{"formula": "SnO2", "sg": "P3121", "case": "(0001) face, 10.4 Å film", "lab value": "bulk SnO2 (tetragonal, P42/mnm): band gap = 3.6 eV", "xc": "HSE06+D3(BJ)", "computed direct band gap [eV]": 3.386}
{"formula": "NbAlO4", "sg": "Pnc2", "case": "(010) face, 4.6 Å film", "xc": "PBEsol", "computed direct band gap [eV]": 3.913}
{"formula": "ordered W0.5Mo0.5S2", "sg": "Pmmn", "case": "nanosheet, 1 layer", "lab value": "bulk W0.5Mo0.5S2 (alloy, P63/mmc): smallest direct gap = 1.86 eV (300 K, A exciton transition energy, exciton binding not added)", "xc": "PBE", "computed direct band gap [eV]": 1.833}
{"formula": "BiNaF4", "sg": "R-3m", "case": "(11-20) face, 6.0 Å film", "xc": "r2SCAN", "computed direct band gap [eV]": 4.258}
{"formula": "CuPt-ordered Ga0.5Al0.5As", "case": "(11-20) face, 8.1 Å film", "xc": "HSE06@PBE", "computed direct band gap [eV]": 2.008}
{"formula": "PbSO3", "sg": "P21/m", "xc": "LAK", "computed direct band gap [eV]": 3.938}
{"formula": "2H-Si0.5Ge0.5", "xc": "r2SCAN", "computed direct band gap [eV]": 0.788}
{"formula": "Cd2HgSeTe2", "sg": "P3m1", "case": "(11-20) surface, 6.8 Å film", "xc": "HSEsol", "computed direct band gap [eV]": 1.895}
{"formula": "ordered Hf0.5Zr0.5O2", "sg": "P21", "case": "(100) face, 15.1 Å film", "xc": "HSE06@PBE", "computed direct band gap [eV]": 5.326}
{"formula": "wurtzite CuCl", "sg": "P63mc", "case": "(11-20) surface, 7.6 Å film", "lab value": "bulk CuCl (F-43m): band gap = 3.4 eV", "xc": "HSE06+D3(BJ)", "computed direct band gap [eV]": 3.119}
{"formula": "Sb2S3", "sg": "Pnma", "case": "sheet, 1 layer", "lab value": "bulk Sb2S3 (Pnma): smallest direct gap = 1.72 eV (single crystal, direct, optical absorption)", "xc": "HSE06@PBE", "computed direct band gap [eV]": 1.890}
{"formula": "4H-SiC", "case": "(10-10) face, 10.7 Å film, hydrogen-capped", "lab value": "bulk SiC (3C, F-43m): smallest direct gap = 6.0 eV (298 K)", "xc": "HSE06@PBE", "computed direct band gap [eV]": 3.569}
{"formula": "fergusonite NbYO4", "case": "(010) face, 16.6 Å film", "lab value": "bulk NbYO4 (monoclinic fergusonite, C2/c): band gap = 4.56 eV (powder, 300 K, diffuse reflectance)", "xc": "PBE", "computed direct band gap [eV]": 3.433}
{"formula": "RuSe2", "sg": "Pa-3", "case": "(001) face, 8.9 Å film", "xc": "HSE06@PBE", "computed direct band gap [eV]": 1.405}
{"formula": "TiSiO4", "sg": "P21", "case": "(001) face, 4.8 Å film", "xc": "HSE06", "computed direct band gap [eV]": 2.239}
{"formula": "BiLi3", "sg": "P63/mmc", "case": "(0001) face, 12.7 Å film", "xc": "HSE06", "computed direct band gap [eV]": 1.404}
{"formula": "TaInS2Se2", "sg": "Pm", "case": "nanosheet, 2 layers", "xc": "LDA", "remark": "doubtful: the gap is so narrow that the bands may be crossed or inverted", "computed direct band gap [eV]": 0.088}
{"formula": "CuI", "sg": "P3m1", "case": "nanosheet, 4 layers", "lab value": "bulk CuI (γ, F-43m): band gap = 3.1 eV (direct)", "xc": "PBEsol+D3(BJ)", "computed direct band gap [eV]": 1.982}
{"formula": "beta-Y2Si2O7", "sg": "C2/m", "case": "(110) face, 10.8 Å film", "xc": "r2SCAN", "computed direct band gap [eV]": 4.857}
{"formula": "GaAl2In3P3As3", "sg": "Cm", "case": "(010) face, 6.1 Å film", "xc": "PBE0@PBE", "computed direct band gap [eV]": 1.964}
{"formula": "SrHBr", "sg": "P4/nmm", "case": "(100) face, 12.5 Å film", "xc": "PW91", "computed direct band gap [eV]": 3.624}
{"formula": "SrTe", "case": "slab model of the (001) surface, about 13 Å thick", "xc": "HSE06@PBE", "computed direct band gap [eV]": 2.680}
{"formula": "lautite (CuAsS)", "sg": "Pnma", "case": "(100) surface, 11.2 Å film", "xc": "PBE+D3", "remark": "doubtful: the gap is so narrow that the bands may be crossed or inverted", "computed direct band gap [eV]": 0.250}
{"formula": "GaInS3", "sg": "C2/m", "case": "(100) face, 8.0 Å film", "lab value": "bulk GaInS3 (P61): band gap = 2.73 eV (imaging spectroscopic ellipsometry)", "xc": "HSE06", "computed direct band gap [eV]": 2.777}